Calculated properties

- Cd2SSe [#123]: MACE-MPA-0 (machine-learned potential) mean atomic volume 22 Å³/atom
- Hg2SeTe [#160]: Stillinger-Weber (force field) mean atomic volume 31 Å³/atom
- MgHfN2 [#122]: PET-OMat-S (machine-learned potential) mean atomic volume 14 Å³/atom
- Sc2O3 [R-3c]: PBEsol mean atomic volume 12 Å³/atom; vs experimental value: Sc2O3 (Ia-3): volume = 11.80 Å³/atom (diffraction)
- IrCoSi2 [#4]: r2SCAN mean atomic volume 12 Å³/atom
- natisite-type lithium titanium silicate: MACE-MPA-0 (machine-learned potential) mean atomic volume 10 Å³/atom
- CdZn2SSe2 [#8]: LDA mean atomic volume 22 Å³/atom
- TaNbCN [P3m1]: PET-OMat-S (machine-learned potential) mean atomic volume 11 Å³/atom
- ReSTe [#186]: PBE+D3(BJ) mean atomic volume 20 Å³/atom; vs experimental value: ReSTe (F-43m): volume = 21.19 Å³/atom (diffraction)
- zinc blende cadmium sulphide [#216]: PET-OMat-S (machine-learned potential) mean atomic volume 26 Å³/atom; vs experimental value: volume = 24.81 Å³/atom (diffraction)
- Si2GeC [#115]: PBE+D2 mean atomic volume 15 Å³/atom
- TiNbC2 [#123]: PBEsol mean atomic volume 10 Å³/atom